compound, space group, case, functional, average volume per atom [A^3/atom], measured
K2PtBr6, P4/mnc, -, DFT-PBEsol, 30, K2PtBr6 (Fm-3m): volume = 30.80 Å³/atom (diffraction)
Rb2Ag2HfSe4, #21, -, PET-MAD-S 1.6 (machine-learned potential), 30, -
Rb2CdZnF6, #225, -, PET-MAD-S 1.6 (machine-learned potential), 15, -
Nb2CSe2, #164, -, vdW-DF3-opt2, 17, -
Al2Se5, C2/m, -, PET-MAD-S 1.6+D3(BJ) (machine-learned potential), 25, -
P2O3 (diphosphorus trioxide), #11, -, PET-MAD-S 1.6+D3(BJ) (machine-learned potential), 15, volume = 16.60 Å³/atom (diffraction)
CsCl-type titanium monoaluminide, -, -, DFT-PBEsol, 16, -
layered LiCrO2, R-3m, no spin, DFT-PBEsol, 8, LiCrO2 (R-3m): volume = 8.76 Å³/atom (diffraction)
C4H5AsO4S, P-1, -, r2SCAN+rVV10, 12, -
YPtAlGe, #63, ε_biax = -4.5% in the (001) plane, DFT-PBEsol, 18, -
Ca2BiScS5, #36, under 6 GPa, DFT-PBEsol, 21, -
MnAl12, #204, under 10 GPa, DFT-PBEsol, 14, -
Ge3Si4C3, #160, [11-20] axis strained uniaxially by +3%, PET-OMAD-S (machine-learned potential), 15, -
LuTi2Ir2, I4/mmm, -, HSE12, 19, -
Al4BN4As, #160, -, DFT-r2SCAN, 12, -
CoAg, #166, ε_biax = +1.6% in the (0001) plane, DFT-PBEsol, 14, -
BeCuSn2As4, #82, -, PET-MAD-S 1.6 (machine-learned potential), 23, -
1T-hafnium(IV) selenide, -, -, DFT (LDA), 23, -
Sr2AuIn, #38, -, mBEEF, 33, -
CdHg2Zn2Se5, R3m, -, DFT-r2SCAN, 27, -
Ni6FeCo5, #71, -, DFT-PBEsol, 11, -
MgHg4S2Se3, #160, ε_biax = -1.5% in the (0001) plane, DFT-r2SCAN, 27, -
Cu2Sc2Se2TeS, #1, -, DFT-r2SCAN, 21, -
SbB3N4, #8, -, GFN1-xTB (tight binding), 9, -